Experimentally, InSe (P63/mmc) has a band gap of 1.34 eV (as the energy of the lowest free exciton, at 17 K, by optical absorption, on a single crystal). We ran r2SCAN+D3(BJ) on beta-indium monoselenide (P6₃/mmc) ([11̄00]–[112̄0] shear strain: +2.4%) and found that its theoretical electronic band gap is 0.86 eV. When rhombohedral Sc₄Pt₂CoNi (R3̄m) (at p = 8 GPa) is calculated with PBEsol, the theoretical electronic band gap is 0.00 eV. We ran TASK on cubic silver orthophosphate (+1.6% strain along the [001] axis, no transverse cell relaxation) and found that its theoretical electronic band gap is 1.34 eV. When tetragonal CoPt₂Ni₃Si₆ (P4mm) is calculated with HSE06, the theoretical electronic band gap is 0.00 eV. Experimentally, unstrained CuInTe2 (chalcopyrite, I-42d) has a band gap of 0.95 eV (298 K). When CuInTe2 (Pmn21) (-1.5% biaxial strain in the (001) plane) is calculated with HISS, the theoretical electronic band gap is 0.71 eV. In experiments on unstrained MgCu2SiS4 (orthorhombic, Pmn21), the band gap is 3.2 eV. We ran PBEsol on MgCu2SiS4 (Pmn21) (-0.5% biaxial strain in the (001) plane) and found that its theoretical electronic band gap is 1.78 eV. We ran HSE06 on tetragonal Co₃Rh₅ (P4/mmm) and found that its theoretical electronic band gap is 0.00 eV. When orthorhombic C₄H₆N₂Te₂Pb (Pmmn) (at p = 1 GPa) is calculated with evGW@r2SCAN, the theoretical electronic band gap is 3.49 eV. We ran HSE06+D3 on CH3N3O2Se (P-1) (on the lattice of CH3N3O2S) and found that its theoretical electronic band gap is 5.07 eV. We ran r2SCAN on cubic cesium lead bromide (under uniaxial strain of +0.5% in the [110] direction) and found that its theoretical electronic band gap is 2.05 eV. Measurements on unstrained SiC (6H, P63mc) find a band gap of 3.03 eV. We ran HSE06 on 36H-silicon carbide (P3m1) ([0001]–[112̄0] shear strain: +6.75%) and found that its theoretical electronic band gap is 2.24 eV. When orthorhombic La₃Rh₄Ge₄ (Immm) ((001) plane strained biaxially by -3%) is calculated with PBEsol, the theoretical electronic band gap is 0.00 eV.